Calculated properties

| Formula | Symmetry | Case | experimental value | Functional | Mean atomic volume [Å3/atom] |
|---|---|---|---|---|---|
| hexagonal AgCuAl$_2$ | P$\bar{6}$m2 | - | - | LDA | 14.4 |
| hexagonal BaReO$_3$ | P6$_3$mc | -2% biaxial strain in the (0001) plane | - | PBEsol | 14.7 |
| hexagonal TiS$_2$ | P6$_3$mc | - | TiS2 (C2/m): volume = 39.12 Å³/atom (diffraction) | LDA | 17.8 |
| rhombohedral SrTi$_2$SnO$_6$ | R32 | - | - | SevenNet-l3i5 (machine-learned potential) | 12.2 |
| LaYAl2O6 | P-3m1 | - | - | r2SCAN | 12.6 |
| trigonal Ru$_2$PtAg | P3m1 | +1.5% biaxial strain in the (0001) plane | - | r2SCAN | 15.1 |
| tetragonal Ti$_2$HgN$_2$ | P4mm | - | - | PBE | 17.2 |
| wurtzite ZnO | P6$_3$mc | +1% uniaxial strain along [0001] | unstrained ZnO (P63mc): volume = 11.90 Å³/atom (293 K, diffraction) | revPBE+D3(BJ) | 12.2 |
| rhombohedral VSn$_3$S$_8$ | R$\bar{3}$m | - | - | PBE | 23.4 |
| tetragonal TaNb$_2$VO$_{10}$ | P$\bar{4}$ | - | - | PET-OMat-S+D3(BJ) (machine-learned potential) | 14.2 |
| rhombohedral InGaZnO$_4$ | R3m | +2% biaxial strain in the (0001) plane | - | CHGNet 0.3.0 (machine-learned potential) | 12.4 |
| monoclinic PtPdNi$_2$Si$_4$ | Pm | +1% biaxial strain in the (001) plane | - | PBE | 13.9 |
| Sr3Hf3In2C2 | P-4m2 | - | - | r2SCAN | 23.2 |
| MoP | P-6m2 | +2.4% uniaxial strain along [11-20] | unstrained MoP (P-6m2): volume = 14.35 Å³/atom (diffraction) | PET-OMat-S (machine-learned potential) | 14.7 |
| monoclinic GeSi$_2$N$_4$ | Pm | +1.5% uniaxial strain along [010] | - | PET-OMAD-S (machine-learned potential) | 11.2 |
| La$_2$Ti$_2$O$_7$ pyrochlore | - | +1% uniaxial strain along [110] | unstrained La2Ti2O7 (P21): volume = 12.65 Å³/atom (diffraction) | PBEsol | 12.7 |